Computed values

Experiment gives SiP2 (Pa-3) a volume of 15.36 Å³/atom (diffraction). MS2 predicts that cubic SiP$_2$ has an average volume per atom of 15.2 Å^3/atom. In the lab, Na2IrO3 (C2/m) shows a = 5.43, b = 9.4, c = 5.61 Å (single crystal, single-crystal XRD, on the paper's own axes). PBE+D3 gives Na2IrO3 [C2/m] a lattice parameter a of 5.483 Å, a cell parameter along the b axis of 9.459 Å, a unit cell dimension c of 5.545 Å and an interaxial angle β of 109.60 degrees. As measured, FeCuS2 (I-42d) has a = 5.299, c = 10.434 Å (chalcopyrite). r²SCAN0 predicts that chalcopyrite FeCuS$_2$ has a lattice parameter a of 5.318 Å and a unit cell dimension c of 10.510 Å. Experimentally, Al5Y3O12 (Ia-3d) has a bulk modulus of 180 GPa. r²SCAN+rVV10 predicts that YAG (Al$_5$Y$_3$O$_{12}$) has a B$_0$ of 191 GPa.